[r2SCAN] Sr2Pd (space group Pnma, orthorhombic): average volume per atom = 32.7 A^3/atom
[G0W0 with spin-orbit coupling] Li2HgOCl2 (space group Cmc21, orthorhombic): computed E_g = 5.66 eV
[a fit to the RPA's screening (on r²SCAN's bands)] Ga3AsSe2 (space group P3m1, trigonal): screening parameter μ = 1.20 Å⁻¹
[r2SCAN] NiCuAu2 (space group P4/mmm, tetragonal): net magnetization = 0.00 Bohr magnetons per atom
[r2SCAN] BaCuScSe3 (space group Cmcm, orthorhombic): formation energy per atom = -1.74 eV atom⁻¹
[r2SCAN] CaMg2Sb2 (space group P-3m1, trigonal): average volume per atom = 28.4 A^3/atom; vs measured: volume = 28.51 Å³/atom (diffraction)
[r2SCAN] SnNbO3 (space group R3m, rhombohedral): average volume per atom = 13.7 A^3/atom
[r²SCAN+rVV10] Hg2Br (space group C2/m, monoclinic): average volume per atom = 31.5 A^3/atom
[r²SCAN+rVV10] Cs2AuOH (space group P21/m, monoclinic): net magnetization = 0.00 Bohr magnetons per atom
[rev-vdW-DF2] LiHgO (space group C2/m, monoclinic): average volume per atom = 18.3 A^3/atom
[anisotropic Eliashberg theory in PBEsol] Ag5GaO2 (space group P-3m1, trigonal): anisotropic Eliashberg T_c = 0.0 K
[r²SCAN+rVV10] Y7C3OI6 (space group Pmma, orthorhombic): transport spin polarization (negative if minority spins dominate) = 0.0 %, root mean square Fermi velocity = 2.97 10⁵ m/s, ħω_p (minimum over directions) = 0.22 eV, ρλ = 81.3 10⁻¹⁶ Ω m², minimum ρλ over the transport axes = 38.1 10⁻¹⁶ Ω m², maximum plasma energy ħω_p = 2.12 eV
[r²SCAN+rVV10] MgGaSbTe (space group R3m, rhombohedral): density = 4.60 g cm⁻³, signed distance to the hull of all other phases (positive above) = 84 meV per atom, cohesive energy E_c = 3.07 eV atom⁻¹
[r²SCAN, of the electrons alone] beta-TeI: double refraction = 0.932, n = 3.278
[r²SCAN+rVV10] TaTe4 (space group P4/mcc, tetragonal): energy width ΔE of the transparent range above the lowest plasmon resonance = 0.00 eV, energy width of the hyperbolic regime = 0.02 eV, chroma = 1, CIELAB L* = 72, redness (a*) = -1, b* value = 0.00
[PBEsol] CrB-type ScSi (space group Cmcm): phonon-limited resistivity along the most conductive direction at 300 K = 8.58 μΩ·cm, ρ_max/ρ_min over crystal directions = 5.23, square-wire resistivity ρ (w = 8 nm, T = 300 K) = 13.3 μΩ·cm
[PBEsol against the same mixture] Na2Sn2O3 (space group I213), compare: mixture: energy above the competing phase assemblage at the GGA-PBEsol level = 106 meV per atom
[HSE06] Cu2ZnSnS4 (space group Pmn21): computed E_g = 1.22 eV
[HSE06] Rb3CrN3 (space group P-1, triclinic): computed E_g = 1.81 eV
[r²SCAN+rVV10] Cs3VSe4 (space group I-43m, cubic): density = 4.15 g cm⁻³, signed distance to the hull of all other phases (positive above) = 78 meV per atom, cohesive energy E_c = 3.51 eV atom⁻¹
[PET-OMAD] TiTa2Re (space group Fm-3m, cubic): (∂P/∂T)_V at 300 K (MLIP) = 3.89 MPa/K
[Boltzmann equation in PET-MAD, on a structure that the potential relaxed and DFT didn't] SrB2S4 (space group I422, tetragonal), temperature: 300: κ_C/(κ_P + κ_C) at 300 K (phonon BTE, ML potential) = 3 %, MLIP-BTE ratio of four-phonon to total scattering for heat-conducting modes at T = 300 K = 6 %, phonon mean free path at 50% cumulative lattice thermal conductivity at 300 K (BTE, machine-learning potential) = 19.4 nm
[r2SCAN] Ba2CaMoO6 (space group Fm-3m): formation energy per atom = -2.95 eV atom⁻¹
[r2SCAN] Na2AuH6 (space group Fm-3m, cubic): average volume per atom = 10.5 A^3/atom